formula & symmetry & theory & result & experiment \\
\hline
GdAt2Br & C2/m & r2SCAN+rVV10 & max. atomic-sphere spin moment m$_{s}$ 6.98 μ_B & - \\
Co$_{3}$Ni$_{2}$S$_{8}$ & P6$_{3}$mc & DFT-r2SCAN & max. atomic-sphere spin moment m$_{s}$ 0.24 μ_B; average spin splitting within 1 eV below the valence band maximum 0.008 eV; splitting between spin-up and spin-down bands averaged over the bottom 1 eV of empty states 0.006 eV; maximum current spin polarization 0.0 %; total energy of the lowest non-AM ordering minus that of the lowest AM ordering 0.2 meV per magnetic atom & - \\
FePd$_{12}$Ti$_{3}$ & P$\bar{6}$m2 & DFT-r2SCAN & max. atomic-sphere spin moment m$_{s}$ 3.65 μ_B & - \\
CrMgO$_{7}$P$_{2}$ & C2 & r2SCAN+U & max. atomic-sphere spin moment m$_{s}$ 3.21 μ_B & - \\
CoF$_{6}$LiMg & P4$_{2}$nm & r2SCAN+U & max. atomic-sphere spin moment m$_{s}$ 3.16 μ_B; total energy of the lowest non-AM ordering minus that of the lowest AM ordering -1.5 meV per magnetic atom & - \\
Co$_{2}$IrRh$_{9}$ & P4/mmm & DFT-r2SCAN & max. atomic-sphere spin moment m$_{s}$ 2.23 μ_B & - \\
AlCCr$_{2}$ & R3m & DFT-r2SCAN & max. atomic-sphere spin moment m$_{s}$ 1.31 μ_B & - \\
AlBiO$_{6}$Ru & P4$_{2}$nm & DFT-r2SCAN & max. atomic-sphere spin moment m$_{s}$ 1.15 μ_B; total energy of the lowest non-AM ordering minus that of the lowest AM ordering -18 meV per magnetic atom & - \\
CoSnY & Pnma & DFT-r2SCAN & max. atomic-sphere spin moment m$_{s}$ 1.64 μ_B; average spin splitting within 1 eV below the valence band maximum 0.048 eV; splitting between spin-up and spin-down bands averaged over the bottom 1 eV of empty states 0.063 eV; maximum current spin polarization 8 %; total energy of the lowest non-AM ordering minus that of the lowest AM ordering 12 meV per magnetic atom & - \\
Mn12SiP3 & P1 & DFT-r2SCAN & max. atomic-sphere spin moment m$_{s}$ 3.39 μ_B & - \\
ScCoSn & Cmcm & DFT-r2SCAN & max. atomic-sphere spin moment m$_{s}$ 1.27 μ_B & - \\
FrCu2F6 & I41/amd & DFT-r2SCAN & max. atomic-sphere spin moment m$_{s}$ 0.98 μ_B; average spin splitting within 1 eV below the valence band maximum 0.203 eV; splitting between spin-up and spin-down bands averaged over the bottom 1 eV of empty states 0.065 eV; maximum current spin polarization 96 %; total energy of the lowest non-AM ordering minus that of the lowest AM ordering 21 meV per magnetic atom & - \\
KCmO2 & R-3m & DFT-r2SCAN & max. atomic-sphere spin moment m$_{s}$ 6.40 μ_B & - \\
spiroffite (Mn$_{2}$O$_{8}$Te$_{3}$) & - & r2SCAN+U & max. atomic-sphere spin moment m$_{s}$ 4.17 μ_B; total energy of the lowest non-AM ordering minus that of the lowest AM ordering -2.4 meV per magnetic atom & - \\
Na4FeSbO6 & C2 & r2SCAN+U & max. atomic-sphere spin moment m$_{s}$ 4.03 μ_B & - \\
CoIr$_{6}$Rh & P4/mmm & DFT-r2SCAN & max. atomic-sphere spin moment m$_{s}$ 2.04 μ_B & - \\
AgF$_{6}$Fr$_{2}$Rb & Fm$\bar{3}$m & DFT-r2SCAN & max. atomic-sphere spin moment m$_{s}$ 0.96 μ_B & - \\
Ag$_{3}$S$_{4}$U & P2/c & DFT-r2SCAN & max. atomic-sphere spin moment m$_{s}$ 1.27 μ_B & - \\
GaSnV$_{6}$ & Amm2 & DFT-r2SCAN & max. atomic-sphere spin moment m$_{s}$ 1.51 μ_B; total energy of the lowest non-AM ordering minus that of the lowest AM ordering -37 meV per magnetic atom & - \\
HfVAl2 & P4/mmm & DFT-r2SCAN & max. atomic-sphere spin moment m$_{s}$ 1.48 μ_B & - \\
FeMo$_{3}$ & Cmmm & DFT-r2SCAN & max. atomic-sphere spin moment m$_{s}$ 2.76 μ_B & - \\
CePd2Si2 & I4/mmm & DFT-r2SCAN & max. atomic-sphere spin moment m$_{s}$ 0.85 μ_B & ordered moment 0.62 μB (ThCr2Si2-type tetragonal, for Ce, neutron diffraction) \\
LiMgPdSn-type CoFeGaMn & - & DFT-r2SCAN & max. atomic-sphere spin moment m$_{s}$ 3.17 μ_B & - \\
Cl$_{4}$FeRb & Pnma & r2SCAN+U+rVV10 & max. atomic-sphere spin moment m$_{s}$ 3.90 μ_B; total energy of the lowest non-AM ordering minus that of the lowest AM ordering -1.2 meV per magnetic atom & - \\